Calculated properties

PBEsol gives LaIr (P6₃/mmc, #194) (remark: without LO-TO splitting) a highest optical phonon frequency at Γ of 154 cm^-1.

LDA gives CdZn₂SeTe₂ (P2, #3) (-1.2% uniaxial strain parallel to [010]) (remark: without LO-TO splitting) a highest optical phonon frequency at Γ of 216 cm^-1.

r²SCAN gives PbSiTeO₆ (P312, #149) (cell parameters taken from PbGeTeO₆) (remark: without LO-TO splitting) a highest optical phonon frequency at Γ of 718 cm^-1.

PBEsol predicts that BaGaAlSe₄ (P4/nbm, #125) (under biaxial strain of -0.75% in the (001) plane) (remark: without LO-TO splitting) has a highest optical phonon frequency at Γ of 390 cm^-1.

PBEsol predicts that Ir₂PtZn₄ (Cmmm, #65) (remark: without LO-TO splitting) has a highest optical phonon frequency at Γ of 258 cm^-1.

SevenNet-l3i5 (machine-learned potential) predicts that Ga₃Al₂N₄As (R3m, #160) (remark: doubtful: it relaxed to a cell whose proportions differ from the given one's by over 8%; without LO-TO splitting) has a highest optical phonon frequency at Γ of 732 cm^-1.

PBEsol predicts that Ba4H4At3I (I4mm) (remark: without LO-TO splitting) has a highest optical phonon frequency at Γ of 812 cm^-1.

PBEsol predicts that ThTeF₂ (Pmmn, #59) (uniaxial [001] strain of -2.4%, laterally clamped) (remark: without LO-TO splitting) has a highest optical phonon frequency at Γ of 391 cm^-1.

HSEsol+SOC gives KTiO₃ (C2/m, #12) (remark: without LO-TO splitting) a highest optical phonon frequency at Γ of 1008 cm^-1.

PET-OMAD-S (machine-learned potential) gives Al2AsSb (Pmn21) (remark: without LO-TO splitting) a highest optical phonon frequency at Γ of 346 cm^-1.

LDA+SOC predicts that beta-elemental tin (I4₁/amd, #141) (-0.5% uniaxial strain parallel to [001]) (remark: without LO-TO splitting) has a highest optical phonon frequency at Γ of 134 cm^-1. Measurements on unstrained Sn (beta-Sn, body-centred tetragonal, I41/amd) find a highest zone-centre phonon of 125.1 cm⁻¹ (300 K, Raman scattering).

PET-MAD-S 1.6 (machine-learned potential) gives Ag₄Hg (Immm, #71) (remark: without LO-TO splitting) a highest optical phonon frequency at Γ of 141 cm^-1.

PBEsol gives Na3TeF (Pm-3m) (at 4 GPa) (remark: without LO-TO splitting) a highest optical phonon frequency at Γ of 310 cm^-1.

PBEsol gives CsKSb2SSe3 (P1) (-2.25% biaxial strain in the (001) plane, other dimensions held) (remark: without LO-TO splitting) a highest optical phonon frequency at Γ of 317 cm^-1.

MACE-MPA-0 (machine-learned potential) predicts that PdNiO2 (R-3m) (+1% biaxial strain in the (0001) plane, other dimensions held) (remark: without LO-TO splitting) has a highest optical phonon frequency at Γ of 521 cm^-1.

SevenNet-l3i5 (machine-learned potential) gives HgTaPd (P4/nmm, #129) (cell parameters taken from HgHfPd) (remark: without LO-TO splitting) a highest optical phonon frequency at Γ of 177 cm^-1.

PBEsol+D4 predicts that Cs6OTe2 (P-3m1) (remark: without LO-TO splitting) has a highest optical phonon frequency at Γ of 224 cm^-1.

HSE06 predicts that ScGaCO (R3̄m, #166) (remark: without LO-TO splitting) has a highest optical phonon frequency at Γ of 671 cm^-1.

r2SCAN+rVV10 gives 2H-tungsten telluride (remark: without LO-TO splitting) a highest optical phonon frequency at Γ of 247 cm^-1.

r²SCAN gives Nb₅Mo₃ (P4/mmm, #123) (under an applied pressure of 3 GPa) (remark: without LO-TO splitting) a highest optical phonon frequency at Γ of 257 cm^-1.

PET-MAD-S 1.6 (machine-learned potential) predicts that V₄C₃ (Cmmm, #65) (remark: without LO-TO splitting) has a highest optical phonon frequency at Γ of 763 cm^-1.

LDA gives chalcopyrite-type zinc tin antimonide (+3.6% biaxial strain in (001), no Poisson relaxation) (remark: without LO-TO splitting) a highest optical phonon frequency at Γ of 187 cm^-1.

PET-OMAD-S (machine-learned potential) gives ZnInGe₃ (Cm, #8) (remark: without LO-TO splitting) a highest optical phonon frequency at Γ of 224 cm^-1.

HSE06+D3(BJ) gives SiS2 (Ibam) (at 6 GPa) (remark: without LO-TO splitting) a highest optical phonon frequency at Γ of 667 cm^-1. In the lab, SiS2 (bulk chain structure of edge-sharing tetrahedra, Ibam) at ambient pressure shows a highest zone-centre phonon of 630 cm⁻¹ (Raman).

MACE-MPA-0 (machine-learned potential) predicts that Nb₂Pt₃ (Immm, #71) (remark: without LO-TO splitting) has a highest optical phonon frequency at Γ of 187 cm^-1.

PET-OMAD-S (machine-learned potential) predicts that rhombohedral barium titanium oxide (remark: without LO-TO splitting) has a highest optical phonon frequency at Γ of 511 cm^-1. Experimentally, it has a highest zone-centre phonon of 522 cm⁻¹ (single crystal, Raman scattering).

HSE06 predicts that TbRu2B2 (I4/mmm) (-1.5% uniaxial strain along [110]) (remark: without LO-TO splitting) has a highest optical phonon frequency at Γ of 596 cm^-1.

optPBE-vdW predicts that Na2HgSiS4 (I-42m) (remark: without LO-TO splitting) has a highest optical phonon frequency at Γ of 502 cm^-1.

PBEsol predicts that hcp lutecium (under biaxial strain of +3% in the (112̄0) plane) (remark: without LO-TO splitting) has a highest optical phonon frequency at Γ of 112 cm^-1.

PBEsol gives MoWSe₆ (P4/n, #85) (remark: doubtful: it relaxed to a cell whose proportions differ from the given one's by over 8%; without LO-TO splitting) a highest optical phonon frequency at Γ of 374 cm^-1.

r²SCAN gives Ag₂InF₅ (Immm, #71) (remark: without LO-TO splitting) a highest optical phonon frequency at Γ of 573 cm^-1.

PET-OMat-S+D3(BJ) (machine-learned potential) gives ceria (CeO2) (Fm-3m) (+1% biaxial strain in the (111) plane) (remark: without LO-TO splitting) a highest optical phonon frequency at Γ of 423 cm^-1. Experimentally, unstrained CeO2 (cubic fluorite, Fm-3m) has a highest zone-centre phonon of 464 cm⁻¹ (ceramic, 300 K, Raman scattering).